{"formula": "SrZrPd4Al4", "sg": "P4mm", "xc": "DFT-PBE", "theoretical density [g/cc]": 6.287, "avg. NN distance rNN [angstrom]": 2.613, "unit-cell parameter a [angstrom]": 4.289, "c lattice constant [angstrom]": 10.23, "average first-shell bond length around the Al site [angstrom]": 2.512}
{"formula": "TiGe", "sg": "F-43m", "xc": "DFT-PBEsol", "theoretical density [g/cc]": 4.185, "avg. NN distance rNN [angstrom]": 2.495, "unit-cell parameter a [angstrom]": 5.762, "average Ti-site bond length (4 nearest neighbors) [angstrom]": 2.495, "experiment": "TiGe (orthorhombic, Pmm2): density 5.86 g/cm³"}
{"formula": "hexagonal GaP", "xc": "DFT-PBEsol", "theoretical density [g/cc]": 4.167, "avg. NN distance rNN [angstrom]": 2.351, "unit-cell parameter a [angstrom]": 3.831, "c lattice constant [angstrom]": 6.315, "minimum Ga–neighbor distance d_min [angstrom]": 2.351, "experiment": "GaP (F-43m): density 4.13 g/cm³ (theoretical density); GaP (P63mc): a = 3.839, c = 6.34 Å (nanostructure, powder X-ray diffraction)"}
{"formula": "AlB3As4", "sg": "P-6m2", "xc": "PBE+D3(BJ)", "theoretical density [g/cc]": 3.669, "avg. NN distance rNN [angstrom]": 2.077, "unit-cell parameter a [angstrom]": 3.598, "c lattice constant [angstrom]": 14.50, "average As-site bond length (3 nearest neighbors) [angstrom]": 2.077}
{"formula": "TaSi3C2Ge2", "sg": "P3m1", "xc": "rVV10", "theoretical density [g/cc]": 5.745, "avg. NN distance rNN [angstrom]": 2.154, "unit-cell parameter a [angstrom]": 3.044, "c lattice constant [angstrom]": 15.65, "average first-shell bond length around the Ta site [angstrom]": 2.122}
{"formula": "Sn3N4", "sg": "I-43d", "xc": "DFT-r2SCAN", "theoretical density [g/cc]": 6.559, "avg. NN distance rNN [angstrom]": 2.054, "unit-cell parameter a [angstrom]": 7.473, "average Sn-site bond length (4 nearest neighbors) [angstrom]": 2.054, "experiment": "Sn3N4 (γ, spinel, Fd-3m): density 7.42 g/cm³"}
{"formula": "Nb2ZrC3", "sg": "P-3m1", "xc": "DFT-PBE", "theoretical density [g/cc]": 7.370, "avg. NN distance rNN [angstrom]": 2.262, "unit-cell parameter a [angstrom]": 3.217, "c lattice constant [angstrom]": 7.869, "average Nb-site bond length (6 nearest neighbors) [angstrom]": 2.253}
{"formula": "SnGe", "sg": "P6_3mc", "xc": "DFT-PBE", "theoretical density [g/cc]": 5.331, "avg. NN distance rNN [angstrom]": 2.681, "unit-cell parameter a [angstrom]": 4.374, "c lattice constant [angstrom]": 7.196, "average Sn-site bond length (4 nearest neighbors) [angstrom]": 2.685}
{"formula": "LiCd7", "sg": "P-6m2", "xc": "DFT-PBEsol", "theoretical density [g/cc]": 8.192, "avg. NN distance rNN [angstrom]": 2.988, "unit-cell parameter a [angstrom]": 3.070, "c lattice constant [angstrom]": 19.71}
{"formula": "Mg10ZnPb", "sg": "P-62m", "xc": "DFT-PBEsol", "theoretical density [g/cc]": 3.232, "avg. NN distance rNN [angstrom]": 3.064, "unit-cell parameter a [angstrom]": 5.496, "c lattice constant [angstrom]": 10.12, "average Zn-site bond length (12 nearest neighbors) [angstrom]": 3.098}
{"formula": "TaMoSe3Te", "sg": "P3m1", "xc": "PBE+D3(BJ)", "theoretical density [g/cc]": 8.233, "avg. NN distance rNN [angstrom]": 2.595, "unit-cell parameter a [angstrom]": 3.404, "c lattice constant [angstrom]": 25.79, "average Ta-site bond length (6 nearest neighbors) [angstrom]": 2.633}
{"formula": "GaAsS2Se2", "sg": "P2/m", "xc": "PBE+D3(BJ)", "theoretical density [g/cc]": 5.086, "avg. NN distance rNN [angstrom]": 2.487, "unit-cell parameter a [angstrom]": 5.312, "b [angstrom]": 3.566, "c lattice constant [angstrom]": 6.373, "interaxial angle β in the conventional cell [°]": 97.43}
{"formula": "Sc", "sg": "Fm-3m", "xc": "DFT-PBEsol", "theoretical density [g/cc]": 3.166, "avg. NN distance rNN [angstrom]": 3.219, "unit-cell parameter a [angstrom]": 4.552, "minimum Sc–neighbor distance d_min [angstrom]": 3.219, "experiment": "a = 4.541 Å (diffraction); Sc (hex, P63/mmc): density 2.99 g/cm³"}
{"formula": "HfZrO4", "sg": "Cm", "xc": "DFT-PBEsol", "theoretical density [g/cc]": 6.376, "avg. NN distance rNN [angstrom]": 1.994, "unit-cell parameter a [angstrom]": 13.14, "b [angstrom]": 3.961, "c lattice constant [angstrom]": 6.989, "interaxial angle β in the conventional cell [°]": 107.1}
{"formula": "TaNb3As2Sb2", "sg": "Cm", "xc": "DFT-PBEsol", "theoretical density [g/cc]": 9.373, "avg. NN distance rNN [angstrom]": 2.641, "unit-cell parameter a [angstrom]": 12.32, "b [angstrom]": 3.541, "c lattice constant [angstrom]": 7.227, "interaxial angle β in the conventional cell [°]": 106.5}
{"formula": "Ge2CO2", "sg": "I-4m2", "xc": "PBE+D3(BJ)", "theoretical density [g/cc]": 5.128, "avg. NN distance rNN [angstrom]": 1.854, "unit-cell parameter a [angstrom]": 3.139, "c lattice constant [angstrom]": 12.44, "average Ge-site bond length (4 nearest neighbors) [angstrom]": 1.889}